Simulation summary

Formula & Symmetry & Case & Functional & Atomic volume [Å³ per atom] & experimental value \\
\hline
daubréelite (FeCr$_2$S$_4$) & - & - & DFT-PBE & 17.3 & volume = 17.85 Å³/atom (diffraction) \\
orthorhombic BaPbZr$_2$O$_6$ & Pmm2 & -2.4% uniaxial deformation along [100] & DFT-PBE & 15.0 & - \\
alpha-SnO & P4/nmm & (001) plane strained biaxially by -2% & DFT (LDA) & 16.0 & unstrained SnO (P4/nmm): volume = 17.46 Å³/atom (diffraction) \\
tetragonal AuBr & P4$_2$/ncm & -1% uniaxial deformation along [100] & PBE+D3(BJ) & 27.2 & unstrained AuBr (P42/ncm): volume = 28.02 Å³/atom (diffraction) \\